According to LAK, a nanosheet of Al2 H8 Mg1 (under an in-plane biaxial strain of +1%) has a VBM depth below vacuum of 8.22 eV. At the LDA level, In1 Li1 O1 (P4/mmm) (at 10 GPa) shows an electronic density of states near the Fermi level (within about 0.2 eV) of 0.126 states/eV per atom. In experiments on unstrained Sb (R-3m), the volume is 29.96 Å³/atom (4 K, diffraction). According to PET-MAD-S 1.6 (machine-learned potential), rhombohedral Sb (R-3m) (uniaxial strain ∥ [11-20]: +0.5%) has a V/N of 31.7 Å³ per atom. At the LDA level, Sr2TiMoO6 (I4/m) (remark: doubtful: it includes the strain energy of another functional's geometry) shows an E_form of -3.16 eV atom⁻¹.